DFT results

r2SCAN run on MgBiSe2Br (C2/m, no. 12) finished: average of the 5 shortest interatomic distances from the Bi site = 2.929 Å
AM05 run on RhAl7 (P4/mmm, no. 123) finished: near-Fermi-level density of states (DOS, window half-width ≈ 0.2 eV) = 0.339 states/eV per atom
SevenNet-l3i5 (machine-learned potential) run on Ti2CoGa (F-43m, no. 216) (remark: without LO-TO splitting) finished: highest-frequency Γ mode without LO–TO splitting = 239 1/cm
LDA run on TiZrMoIr (F-43m, no. 216) finished: formation enthalpy = -0.56 eV/atom
PBEsol run on 2H delafossite CuAlO2, 8 GPa finished: mean atomic volume = 9.5 Å³/atom; vs experiment: CuAlO2 (P63/mmc) at ambient pressure: volume 9.99 Å³/atom (diffraction)
r2SCAN run on LiNbCu4 (F-43m, no. 216) finished: wavenumber of the lowest-lying optical phonon at the Brillouin zone centre (negative if imaginary) = 90.03 1/cm
HSE06 run on HfRuPdGa (I-4m2, no. 119) (remark: without LO-TO splitting) finished: highest-frequency Γ mode without LO–TO splitting = 196 1/cm
r2SCAN run on Ga4NP2As (P-4m2, no. 115) finished: mean atomic volume = 18.2 Å³/atom